At the rVV10 level, a two-dimensional (2D) nanosheet of VSe2 (vanadium selenide) in P-6m2 (3L) shows an average DOS within approximately ±0.2 eV of the Fermi level of 0.299 states/eV per atom, an electron spin polarization in an energy window around EF of -63.57 % and a highest spin magnetic moment among all atomic sites of 0.961 Bohr magnetons.
At the HSE06+D3 level, a sheet of InSiS3 in P-31m (3 layers) shows a calculated smallest valence-to-conduction band gap at the same k-point of 2.848 eV.
At the r2SCAN level, HgF2 (mercury fluoride) in Fm-3m shows a volume of 14.2 Å3/atom. Experiment gives it a volume of 14.17 Å³/atom (diffraction).
At the LDA level, the neutral Ga self-interstitial in Sc7Ga3N2 (scandium gallium nitride) in Cmmm (pure-element reservoirs, 24-atom supercell) (remark: doubtful: it includes the strain energy of another functional's geometry) shows a formation energy of 0.26 eV.
At the LDA level, a neutral Ag-on-Au antisite (10-fold site) in Au-Ag-In compound Au7Ag2In2 in C2/m (pure-element reservoirs, 33-atom supercell) (remark: doubtful: it includes the strain energy of another functional's geometry) shows a formation energy of 0.20 eV.
At the SOGGA level, Ni3Te2Se4(110) in C2/m (3.6-Å-thick slab) shows a vacuum work function of 4.72 eV.
At the r2SCAN level, MgCd3SeTe3(11-20) in P3m1 (11.3-Å-thick slab) shows a γ_surf of 0.26 J/m^2.
According to r2SCAN, Au2Ga2Sn in P63/mmc has an average DOS within approximately ±0.2 eV of the Fermi level of 0.329 states/eV per atom.
At the HSE06 level, LaRuNAs(100) in P4/nmm (4.0-Å-thick slab) shows a vacuum work function of 3.14 eV.
At the r2SCAN+rVV10 level, the neutral Pt vacancy in Rh-Pt compound Rh5Pt in P-62m (36-atom supercell) shows an average DOS within approximately ±0.4 eV of the Fermi level of 1.652 states/eV per atom.
According to PBEsol, a (11-20)-oriented film of Zr4GeC2As (≈8-Å-thick layer) has a vacuum work function of 3.57 eV.
According to PBEsol, a (110) slab of Er-Zn compound ErZn2 in Imma (3.7-Å-thick slab) (remark: doubtful) has an average DOS within approximately ±0.2 eV of the Fermi level of 2.947 states/eV per atom.
At the HSE06 level, Gd3YSc4O12 (gadolinium yttrium scandium oxide) in Pm shows a directionally averaged hole effective mass (harmonic mean) of 0.979 mₑ, a highest spin magnetic moment among all atomic sites of 6.931 Bohr magnetons and an excess enthalpy over a mechanical mixture of Pnma GdScO3 and Pnma YScO3 of 0.581 meV/atom.
At the PBEsol level, the Fe-Cu-Al compound FeCuAl in P4/nmm shows a formation energy per atom of -0.23 eV atom⁻¹.
At the r2SCAN level, the neutral Nb vacancy (8-fold site) in Ti-Nb-Pd compound Ti4Nb3Pd in Pmmm (32-atom supercell) shows an average outward displacement of the defect's nearest neighbors of -0.140 angstrom and a max. displacement of host atoms of 0.256 angstrom.
According to HSE06, Cd5HgS5Se in Pm (remark: doubtful: it includes the strain energy of another functional's geometry) has an excess enthalpy over a mechanical mixture of R3m Cd6S5Se and R3m Hg6S5Se of -1.795 meV/atom.
According to MACE-MPA-0 (machine-learned potential), the Mg-Y-Zn-In compound MgYZn2In in F222 has a Debye temperature derived from elastic moduli of 282.7 K.
At the OFR2 level, a neutral Xe interstitial in Hf-Cu-Zn compound Hf3Cu2Zn3 in P-62m (pure-element reservoirs, 24-atom supercell) (remark: doubtful: it includes the strain energy of another functional's geometry) shows a formation energy of 5.23 eV.
At the HSE06 level, an Au-on-Nb substitution (6-fold site) in Ba5Nb4O15 (barium niobium oxide) in P-3m1 (1 of 4 replaced) shows an a of 5.779 angstrom, a lattice constant c of 11.81 angstrom, an average distance from the dopant site to its 6 nearest neighbors of 2.004 angstrom and a per-atom volume change ΔV/V0 of -0.494 %.
According to HSE06+D3(BJ), TaW3S5Se3 in P3m1 has an average DOS within approximately ±0.4 eV of the Fermi level of 0.154 states/eV per atom.
At the PBEsol level, a neutral Co-on-Fe antisite in Fe2Co in I4/mmm (27-atom cell) shows an average DOS within approximately ±0.4 eV of the Fermi level of 0.733 states/eV per atom, an electron spin polarization in an energy window around EF of -38.98 %, a net spin magnetisation per cell of 61.25 Bohr magnetons and a highest spin magnetic moment among all atomic sites of 2.641 Bohr magnetons.
According to HSE06, Ru substituting for Ag in delafossite AgAlO2 in R-3m (1 in 7) (remark: doubtful: differences from other cells or methods may come from unequal k-meshes, smearings or other settings) has a highest spin magnetic moment among all atomic sites of 1.782 Bohr magnetons.
According to r2SCAN+D3(BJ)-ATM, Ba6NO3F2(010) in C2/m (5.9-Å-thick slab) has a γ_surf of 0.60 J/m^2.
At the HSE06 level, a neutral La-on-Ir antisite in LaCoIrGe2 in I-4m2 (25-atom cell, from the pure elements) (remark: doubtful: it includes the strain energy of another functional's geometry) shows a formation energy of 4.12 eV.
At the r2SCAN level, Sr substituting for Y (6-fold site) in X2-Y2SiO5 in C2/c (1 in 8) shows an energy of substitution of 4.50 eV.
According to HSE12s, a (10-10) slab of Ta-Mo compound TaMo7 in R-3m (6.4-Å-thick slab) has an average DOS within approximately ±0.2 eV of the Fermi level of 0.679 states/eV per atom.
According to PBEsol, a Fe-on-Ni substitution in Ca-Ni-Sn compound CaNi4Sn2 in I4/mcm (1 of 16 replaced) has an average DOS within approximately ±0.4 eV of the Fermi level of 0.722 states/eV per atom, an electron spin polarization in an energy window around EF of -12.09 % and a highest spin magnetic moment among all atomic sites of 2.389 Bohr magnetons.
According to r2SCAN, a (110) slab of Co-Ni-Sn compound CoNi2Sn4 in C2/m (11.3-Å-thick slab) has a vacuum work function of 4.53 eV.
At the MACE-MPA-0 (machine-learned potential) level, Ir substituting for Co (next to 4 Al and 4 Co) in Co3Al in Fm-3m (1 in 24) shows an energy of substitution of -0.34 eV.
According to LDA, Nb substituting for W in W3Ru in Pm-3n (1 in 24) has an average DOS within approximately ±0.4 eV of the Fermi level of 0.962 states/eV per atom.
At the HSE06 level, the (010) surface of Zr2TiRuN4 in P21/m (4.8 Å film) shows a vacuum work function of 3.07 eV.
At the HSE06 level, a neutral Zn-on-Hg antisite (site 2 of 2) in Cd3Hg2Zn3S8 (cadmium mercury zinc sulfide) in P3m1 (pure-element reservoirs, 48-atom supercell) (remark: doubtful: it includes the strain energy of another functional's geometry) shows a formation energy of -1.67 eV.